Simulation summary

| Formula | Space group | Case | Method | Remark | Result | measured |
|---|---|---|---|---|---|---|
| MoCo4Pt | F-43m | - | LDA | - | volume 11.3 Å3/atom | - |
| ZrPb2O2Se2 | I4/mmm, #139 | +2% uniaxial deformation along [110] | HSE | - | volume 20.6 Å3/atom | - |
| scandium manganese boride (ScMn2B6) | Immm, #71 | FM spin arrangement | GGA-PBEsol | - | total magnetic moment per atom 0.11 μ_B/atom | - |
| Sn6SSeTe4 | Cm, #8 | - | PET-MAD-S 1.6 (machine-learned potential) | - | formation energy -0.31 eV per atom | - |
| AlIn2PAs2 | P3m1, #156 | pressurized to 3 GPa | PET-OMat-S+D3(BJ) (machine-learned potential) | - | volume 24.5 Å3/atom | - |
| iron tin germanide (Fe3Sn2Ge) | P6/mmm, #191 | moments aligned ↑↑↓ | r2SCAN+SOC | - | maximum local spin moment 2.296 Bohr magnetons; maximum magnitude of the site-projected orbital moment 0.053 Bohr magnetons | - |
| C6H12N2S4 | P-1, #2 | pressurized to 1 GPa | MACE-MPA-0+D3(BJ) (machine-learned potential) | doubtful: it relaxed to a cell whose proportions differ from the given one's by over 8%; without LO-TO splitting | highest-frequency Γ mode without LO–TO splitting 3192 cm-1 | - |
| Al2In3As3Sb2 | Imm2, #44 | - | HSE | - | absorption edge at α = 10 μm⁻¹ 2.166 eV; R at 589 nm 35.13 %; refractive index at 589 nm 3.869; optical extinction coefficient at a wavelength of 589 nm 0.389; refractive index at 193 nm 1.185; optical extinction coefficient at a wavelength of 193 nm 2.426 | - |
| lead iron molybdenum oxide (Pb2FeMoO6) | I4/m, #87 | - | PBEsol+SOC | - | D(E) averaged from about 0.2 eV below to about 0.2 eV above EF 0.214 states/eV per atom; maximum local spin moment 3.723 Bohr magnetons; maximum magnitude of the site-projected orbital moment 0.059 Bohr magnetons | - |
| Ga2SeTe2 | Imm2, #44 | +0.75% uniaxial deformation along [100] | M06 | - | calculated direct band gap 2.550 eV | unstrained Ga2SeTe2 (defect zincblende, vacancies without long-range order, F-43m): band gap = 1.27 eV (optical transmission and reflectance) |
| Cd2Li2RbCsTe4 | C222, #21 | - | r²SCAN | - | volume 33.6 Å3/atom | - |
| K3BrI2 | Imm2, #44 | - | r²SCAN | - | lowest zone-center optical phonon frequency (negative if imaginary) 16.54 cm-1 | - |
| hafnium tantalum aluminum carbide (Hf3TaAl2C2) | P-3m1, #164 | P-3m1 chemical order, 0% hetero-pairs | GGA-PBEsol | - | formation energy -0.68 eV per atom | - |
| aluminum zirconium carbide (Al4Zr3C6) | R-3m, #166 | - | r²SCAN | - | unit-cell edge length a 3.339 Å; lattice constant c 49.16 Å; crystallographic density Dx 4.760 g/cm³; average nearest-neighbour interatomic distance 2.129 Å | - |
| intermetallic Ni2Au2In5Bi | P3m1, #156 | - | HSE | doubtful: it relaxed to a cell whose proportions differ from the given one's by over 8% | D(E) averaged from about 0.2 eV below to about 0.2 eV above EF 0.356 states/eV per atom | - |
| intermetallic TaW2Ti4Cu2 | C2/m, #12 | - | GGA-PBEsol | - | lowest zone-center optical phonon frequency (negative if imaginary) 98.38 cm-1 | - |
| beta-O | - | -1% (0001) biaxial strain | TM | - | me* 2.94 m_0 | - |
| Al3GaSe6 | Cm | +3% biaxial strain in the (001) plane | HSE | - | maximum first-shell bond length around selenium 2.481 Å; εzz (z normal to the (001) plane) -1.267 % | - |
| Ga2InN2Sb | P3m1, #156 | in the InAl2N2Sb lattice | r²SCAN | - | D(E) averaged from about 0.2 eV below to about 0.2 eV above EF 0.171 states/eV per atom | - |
| LuAuP2 | P4/nmm | - | HISS | - | D(E) averaged from about 0.2 eV below to about 0.2 eV above EF 0.162 states/eV per atom | - |
| intermetallic Ba3CaTa4Ir4 | I4mm, #107 | +2.4% uniaxial deformation along [100] | GGA-PBEsol | - | volume 25.6 Å3/atom | - |
| intermetallic Pd2MnGa | Fm-3m, #225 | - | rVV10 | - | D(E) averaged from about 0.2 eV below to about 0.2 eV above EF 0.513 states/eV per atom; average vF 6.129 10⁵ m/s; spin polarisation in the vicinity of the Fermi level -21.07 %; maximum local spin moment 3.785 Bohr magnetons | - |
| Pt3Cu3Ga2 | Pmmm | on the lattice of Ag3Cu3Ga2 | HSE | - | elastic Debye temperature θD 237.9 K | - |
| molybdenum carbide (MoC) | P-6m2, #187 | in the VC lattice | GGA-PBEsol | - | C13 355.1 GPa; C33 1359 GPa; C44 386.4 GPa; Poisson's ratio (Voigt–Reuss–Hill average) 0.260; longitudinal sound speed in the polycrystalline material 10.28 km/s; S-wave velocity of the polycrystalline material 5.855 km/s | unstrained MoC (hexagonal): Poisson's ratio = 0.204 |